Calculated properties

| Formula | Space group | Case | Theory | Remark | Result | expt. |
|---|---|---|---|---|---|---|
| Y₄AsP₃ | #221 | - | DFT (LDA) | - | volume per atom 22 Å^3/atom | - |
| GeC | #166 | - | RPBE | - | electron band mass 0.32 m0 | - |
| zinc-blende BP | F-43m | - | DFT-PBEsol | - | average κ_L at 300 K 516.0 W m-1 K-1; orientation-averaged phonon thermal conductivity at 300 K for isotopically pure material 577.2 W m-1 K-1 | thermal conductivity = 490 W/(m K) |
| Cs₃KI₄ | #221 | - | PBEsol+D3 | doubtful: it includes the strain energy of another functional's geometry | energy relative to the composition-weighted average of KI and CsI in their Fm3̄m forms 20.58 meV atom⁻¹ | - |
| LuTiN₂ | #123 | - | LAK | doubtful: it includes the strain energy of another functional's geometry | energy relative to the composition-weighted average of LuN and TiN in their Fm3̄m forms 187.3 meV atom⁻¹ | - |
| ZrNbCN | #156 | - | DFT-r2SCAN | - | volume per atom 12 Å^3/atom | - |
| SiGe | #187 | -3.6% biaxial strain in the (10-10) plane, other dimensions held | DFT-HSE06 | - | calculated electronic band gap 0.5 eV | Si0.5Ge0.5 (alloy, amorphous): optical gap = 1.43 eV (film, hydrogenated a-Si,Ge:H, about 50 at.% Ge, magnetron sputtered, Tauc plot) |
| GaP | - | +1.6% biaxial strain in the (001) plane | DFT-r2SCAN | - | hole effective mass (harmonic mean over directions) 0.216 m0; strain energy per atom 4.763 meV atom⁻¹; mean in-plane stress (negative in compression) 2.319 GPa | unstrained GaP (F-43m): hole mass = 0.5 m_e (298 K) |
| MgHgS₂ | #115 | -2% biaxial strain in the (001) plane | DFT-PBEsol | - | hole effective mass (harmonic mean over directions) 0.336 m0; isotropic shear modulus μ (Hill approximation) 15.67 GPa; Young's modulus (Voigt–Reuss–Hill average) 43.34 GPa; elastic modulus C11 89.75 GPa; elastic modulus C12 40.31 GPa | - |
| w-BN | #186 | +1.6% biaxial strain in the (11-20) plane | HSE06@PBE | - | calculated electronic band gap 6.5 eV | unstrained BN (hexagonal, P63/mmc): band gap = 5.9 eV |
| SrGa2 | P6/mmm | - | DFT-r2SCAN | - | D(E) averaged from about 0.2 eV below to about 0.2 eV above E_F 0.394 states/eV per atom; average Fermi velocity 5.744 10⁵ m/s; Drude ħω_p (rms average over x, y and z) 3.889 eV; ω_p (basal plane) 4.360 eV; c-axis Drude plasma frequency 2.714 eV; product of resistivity and electron mean free path, averaged over directions 21.18 10⁻¹⁶ Ω m² | - |
| tetragonal rutile SnO₂ | - | at 4 GPa | DFT-PBEsol | - | calculated minimum direct band gap 1.085 eV | SnO2 (tetragonal, P42/mnm) at ambient pressure: band gap = 3.6 eV |
| BeZn₂Cu₃ | #164 | - | WC | - | D(E) averaged from about 0.4 eV below to about 0.4 eV above E_F 0.240 states/eV per atom | - |
| InBN₂ | #115 | +1% biaxial strain in the (110) plane | DFT-PBEsol | - | incompressibility 211 GPa | - |
| rock-salt KH | - | - | DFT-PBE | without LO-TO splitting | ω_max(Γ) 438 cm⁻¹ | - |
| HfNbC₂ | #123 | on the lattice of TaNbC2 | DFT-PBEsol | - | average nearest-neighbor distance 2.222 angstrom; mean distance between the hafnium site and the 6 closest atoms 2.223 angstrom | - |
| TiIn₂ | #139 | - | r²SCAN+SOC | - | formation energy -0.1 eV per atom | - |
| marcasite-type FeSe₂ | - | - | DFT-PBEsol | - | cell parameter a 4.726 angstrom; cell length b 5.695 angstrom; unit cell dimension c 3.549 angstrom; theoretical density 7.432 g/cm^3; average nearest-neighbor distance 2.330 angstrom | a = 4.804, b = 5.784, c = 3.586 Å (diffraction, on the paper's own axes), density = 7.134 g/cm³ (300 K) |
| B1 LaAs | - | - | DFT (LDA) | - | longitudinal sound velocity v_l (polycrystalline) 4.681 km/s; speed of sound (shear waves, polycrystal) 2.708 km/s; θ_D from the mean sound velocity 294.6 K | - |
| PtRhCu2 | I-4m2 | - | DFT (LDA) | - | D(E) averaged from about 0.2 eV below to about 0.2 eV above E_F 1.320 states/eV per atom; average Fermi velocity 1.909 10⁵ m/s; largest local spin magnetic moment μ_spin 0.000 μB | - |
| AgCuAl3 | P3m1 | - | DFT-PBEsol | - | basal-plane resistivity scaling figure of merit (ρ_0λ) 12.65 10⁻¹⁶ Ω m²; ρλ product along [001] 13.75 10⁻¹⁶ Ω m²; Hill-averaged Poisson ratio 0.367; longitudinal sound velocity v_l (polycrystalline) 5.176 km/s; speed of sound (shear waves, polycrystal) 2.371 km/s; θ_D from the mean sound velocity 315.8 K | - |
| LiCu₂Zn | #225 | - | DFT (LDA) | - | D(E) averaged from about 0.2 eV below to about 0.2 eV above E_F 0.278 states/eV per atom; average Fermi velocity 11.21 10⁵ m/s | - |
| CuAl2-type AgIn₂ | - | at 1 GPa | PET-OMAD-S (machine-learned potential) | - | volume per atom 21 Å^3/atom | AgIn2 (I4/mcm) at ambient pressure: volume = 22.17 Å³/atom (diffraction) |
| Na4I3Br | Pm-3m | - | PET-OMAD-S (machine-learned potential) | - | incompressibility 17 GPa | - |